First-principles data

At the r2SCAN+rVV10 level, the (10-13) 1T-MoS₂ surface (remark: perhaps lowered by a distortion) shows a surface formation energy of 0.3 J m⁻².
According to r2SCAN, the molybdenum cobalt arsenide Mo₂CoAs₃ (Pnma) has a calculated band gap E_g of 0.0 eV.
At the HSE06 level, ZnGaSnSb3 (Imm2) shows a calculated minimum vertical gap between the valence and conduction bands of 0.32 eV and a calculated E_g^SOC of 0.12 eV.
At the r2SCAN level, the strontium aluminum carbide SrAl₂C₂ (Amm2) shows a calculated density of 3.63 g/cc, a formation energy ΔE_cp relative to the most competing phases of 31 meV per atom and an atomization energy per atom of 5.03 eV per atom.
According to r2SCAN+rVV10, the (001) surface of LiSn2O3(OH)3 (Cm) (remark: may be polar) has a surface formation energy of 1.2 J m⁻².
According to r2SCAN, the chromium tin fluoride Cr₂SnF₈ (P-1) has a calculated density of 3.90 g/cc, a formation energy ΔE_cp relative to the most competing phases of 14 meV per atom and an atomization energy per atom of 4.47 eV per atom.
According to r2SCAN+rVV10, the (010) LiMg₂Te₂I surface (Cmc2₁) has a surface formation energy of 0.3 J m⁻².
According to r2SCAN+rVV10, 2H-TaS₂ has an average volume per atom of 20 Å³/atom. In experiments on it, the volume is 19.18 Å³/atom (diffraction).
At the r2SCAN level, AcAgO2 (R-3m) shows a B_0 of 90 GPa.
According to an estimate of Ce³⁺'s light (r2SCAN+U ΔSCF and a learned potential's force constants), Sr2LaAlO5 (P21/c) has a Ce(III) luminescence Stokes shift (est.) of 0.30 eV and an estimated bandwidth of each component of the Ce³⁺ emission doublet at 300 K of 221 meV.
According to r2SCAN, the (2-1-16) surface of PdHfTi2S6 (R-3) has a work function of 5.2 eV.
At the the study of doping limits (r2SCAN+rVV10, against HSE06's band edges) level, the barium hafnium telluride BaHfTe₃ (Pnma) shows a p-type pinning energy relative to the VBM of -0.85 eV and an E_CBM − E_pin for n-type doping of -0.78 eV.
According to r2SCAN, the (20-1) surface of Mg5PtV12O36 (C2/m) has a surface formation energy of 0.7 J m⁻².
According to r2SCAN+rVV10, CuBeGaSeS₂ (Cc) has an average volume per atom of 18 Å³/atom.
According to r2SCAN+U, Ba₆Zn₂MnHfMo₂O₁₈ (Immm) has a ΔH_f of -2.7 eV per atom.
According to r2SCAN, the (001) Zr₅O₂N₅ surface (C2/m) has a surface formation energy of 1.5 J m⁻².
At the r2SCAN level, AgSbO₃ (C2/m) shows a calculated density of 6.52 g/cc, a formation energy ΔE_cp relative to the most competing phases of 14 meV per atom and an atomization energy per atom of 3.93 eV per atom.
At the r2SCAN+rVV10 level, a (001) slab of lithium lanthanum telluride LiLa₄Te₅ (I4) shows a surface formation energy of 0.6 J m⁻².
According to r2SCAN, WMnIr₂ intermetallic (P4/mmm) has a B_0 of 250 GPa.
According to r2SCAN, the indium aluminum antimonide InAl₂Sb₃ (Cc) has a high-frequency dielectric constant ε_∞ (r2SCAN) of 11.30.
According to r2SCAN, the Vac_Cu⁰ defect in Pa₂CuAu₃ intermetallic (Imm2) (Cu-rich) has an E_f of 1.2 eV.
At the r2SCAN level, a (321) slab of nickel phosphide Ni₁₂P₅ (I4/m) (treated as non-magnetic) shows a work function of 4.8 eV.
At the r2SCAN level, BiAl(AsO₃)(BO₃) (P2₁) shows an average volume per atom of 14 Å³/atom.
According to the study of a defect (r2SCAN, against HSE06's band edges), the Vac_O defect in Ba₂Sr₂HfZr₃O₁₂ (Pc) has an oxygen vacancy formation energy (oxygen-poor limit, E_F at midgap) of -2.01 eV.
At the r2SCAN level, Na₃OF (Pnma) shows a calculated density of 2.38 g/cc, a formation energy ΔE_cp relative to the most competing phases of 84 meV per atom and an atomization energy per atom of 3.30 eV per atom.
At the r2SCAN level, La3RuSbSiO2Br (P4/nmm) shows a B_0 of 67 GPa.
According to r2SCAN+rVV10, the strontium zinc oxide SrZnO₂ (Pnma) has a net magnetization of 0.0 Bohr magnetons per atom.
At the r2SCAN level, BaLaCuTiO6 (P4/mmm) shows a ΔH_f of -2.8 eV per atom.
At the r2SCAN+U level, 2H-SrNiO₃ shows a net magnetization of 0.0 Bohr magnetons per atom.
According to r2SCAN+rVV10, HfGe₇Si₄Se₂₄ (P1) has a calculated band gap E_g of 1.5 eV.
According to PBEsol, Ti₃C₂As (P6₃/mmc) has an average volume per atom of 12 Å³/atom.
According to HSE06, ordered Cd₀.₇₅Zn₀.₂₅O (R32) has a calculated minimum vertical gap between the valence and conduction bands of 1.71 eV. Measurements on Cd0.75Zn0.25O (alloy, Fm-3m) find an optical gap of 2.8 eV.